Computed values

Tm2CdS4 (Fd-3m) by DFT (LDA) -> a-axis lattice constant 10.898 Å [expt.: a = 11.085 Å (experimental value from ICSD)]
pyrite-type PtSb2 (Pa-3) by DFT-PBEsol -> a-axis lattice constant 6.463 Å [expt.: a = 6.43 Å (cubic)]
orthorhombic Ba2SmInSe5 (Cmc21, No. 36) by r2SCAN0 (remark: 4f levels left out) -> calculated energy gap 2.98 eV
cubic Eu3S4 (I-43d, No. 220) by DFT-PBEsol -> a-axis lattice constant 8.398 Å [expt.: a = 8.527 Å (Th3P4 type)]
tolbachite (CuCl2) (C2/m) by RPBE (remark: in its own antiferromagnetic order) -> magnetization M 0.00 μ_B/atom
ZnO by RPBE -> static k value 11.3 [expt.: static permittivity 8.75]
zinc-blende CdSe (F-43m, No. 216) by B3LYP -> K_0 45 GPa [expt.: CdSe (wurtzite, P63mc): bulk modulus 53.7 GPa]
hexagonal InGaO3 by DFT (LDA) -> calculated energy gap 1.73 eV [expt.: InGaO3 (β-Ga2O3 type, C2/m): band gap 3.3 eV (approximate)]
orthorhombic CrB by r2SCAN-L -> cell volume per atom 8.3 Å3/atom [expt.: volume 8.55 Å³/atom (diffraction)]
1T-ZrSe2 (P-3m1) by B3LYP (remark: it relaxed far from the starting structure) -> enthalpy of formation -1.60 eV atom⁻¹
tetragonal Na2ZnGe2Se6 (I4/mcm, No. 140) by r2SCAN+rVV10 -> cohesive energy 3.29 eV atom⁻¹
alpha-Al2O3 (R-3c, No. 167) by DFT-r2SCAN -> high-frequency dielectric constant 3.06 [expt.: electronic permittivity 3.1 (single crystal, 300 K)]